Calculations on NaOH (Pbcm) with GGA-PBE yield an energy relative to the Cmcm structure of 7.52 meV/atom.
With GGA-PBEsol, we obtain for Sr2RuFeO6 (#123) a lattice constant a of 3.827 Å, a lattice constant c of 7.825 Å, a density of 6.205 g/cm³ and a mean distance to the nearest neighbour of 2.062 Å.
With GFN1-xTB (tight binding), we obtain for InGaPAs (#160) (+1.5% equibiaxial strain in (0001), other strain components zero) (remark: without LO-TO splitting) a top optical phonon of 308 cm⁻¹.
With GGA-PBEsol, we obtain for W2CoB2 (#71) (under uniaxial strain of +1% in the [100] direction) a density of states within about 0.2 eV of the Fermi level of 0.480 states/eV per atom, an energy relative to the unstrained cell of 1.320 meV/atom and a uniaxial stress, positive in tension of 4.347 GPa.
Calculations on C11b NbSi2 (I4/mmm) with DFT-LDA yield a volume of 14 Å³ per atom. In the lab, NbSi2 (P6222) shows a volume of 14.60 Å³/atom (diffraction).
Calculations on SrC2N2S2 (#15) (-3% equibiaxial strain in (001), other strain components zero) with GGA-PBEsol yield a mean electron mass of 1.30 electron masses.
With HSE, we obtain for BiSbSTe2 (#160) a calculated smallest direct gap of 0.470 eV.
Calculations on MnPdGe (#189) (FM) with revPBE (remark: doubtful: it includes the strain energy of another functional's geometry) yield an energy of formation of -0.3 eV per atom.
Calculations on Mg3Zn4O7 (R3m) with MACE-MPA-0 (machine-learned potential) yield a volume of 12 Å³ per atom.
Calculations on TaNbN2 (#5) (-1% biaxial strain parallel to (010)) with PET-MAD-S 1.6 (machine-learned potential) yield an energy relative to the unstrained cell of 4.164 meV/atom and a mean in-plane stress, positive in tension of -5.836 GPa.
With DFT-LDA, we obtain for wurtzite AlAs (P63mc) (+4.5% shear strain between [0001] and [11-20]) (remark: without LO-TO splitting) a top optical phonon of 363 cm⁻¹. As measured, unstrained AlAs (zinc blende, F-43m) has a highest zone-centre phonon of 363 cm⁻¹ (Raman).
With GGA-PBEsol, we obtain for rock-salt SnSe (#225) (-0.8% biaxial strain parallel to (001)) (remark: without LO-TO splitting) a top optical phonon of 54 cm⁻¹.
With GGA-PBEsol, we obtain for InGa3Al2N6 (#8) (under uniaxial strain of -1% in the [100] direction) a hole mass (harmonic mean over directions) of 0.589 m_e, an energy relative to the unstrained cell of 0.975 meV/atom and a uniaxial stress, positive in tension of -2.571 GPa.
Calculations on Pb2ZrSnO6 (#8) (+2.4% biaxial strain parallel to (001)) with SevenNet-0+D3(BJ) (machine-learned potential) yield an energy relative to the unstrained cell of 11.13 meV/atom and a mean in-plane stress, positive in tension of 4.919 GPa.
Calculations on Mg5ZnO6 (C2/m) with GGA-PBEsol yield a volume of 9 Å³ per atom.
Calculations on Cd2BeS2Se (#156) with PET-OMat-S (machine-learned potential) yield an elastic constant C44 of 19.47 GPa.
With GGA-PBEsol, we obtain for NbMo3N4 (#164) (fixed HfMo3N4 cell) a mean distance to the nearest neighbour of 2.182 Å and a mean distance from the Nb site to its 6 nearest neighbours of 2.218 Å.
With GGA-PBE, we obtain for a two-dimensional (2D) nanosheet of GeSe (ε_biax = +1% in plane) an electron affinity of 3.5 eV.
Calculations on YInP2 (P4/mmm) with r²SCAN yield a density of 4.949 g/cm³, a mean distance to the nearest neighbour of 2.796 Å, a lattice constant a of 3.955 Å, a lattice constant c of 5.699 Å and a mean distance from the Y site to its 6 nearest neighbours of 2.814 Å.
With PET-MAD-S 1.6 (machine-learned potential), we obtain for AgCuIn2Se2S2 (#81) (+1.6% biaxial strain parallel to (100)) an energy relative to the unstrained cell of 1.940 meV/atom and a mean in-plane stress, positive in tension of 0.753 GPa.
Calculations on Cd3HgSe4 (#156) with Stillinger-Weber (force field) yield a volume of 28 Å³ per atom.
Calculations on SnMgS2 (#99) (at a pressure of 2 GPa) with r2SCAN+rVV10 yield a volume of 23 Å³ per atom.
With GGA-PBE, we obtain for HgRuAs2 (#160) (remark: doubtful: it includes the strain energy of another functional's geometry) an energy of formation of 0.3 eV per atom.
With GGA-PBE, we obtain for NaGaO2 (#123) a density of 5.021 g/cm³, a mean distance to the nearest neighbour of 2.067 Å, a lattice constant a of 3.159 Å, a lattice constant c of 4.133 Å and a mean distance from the Na site to its 6 nearest neighbours of 2.178 Å. In the lab, NaGaO2 (β-NaFeO2 type, Pna21) shows a density of 3.91 g/cm³.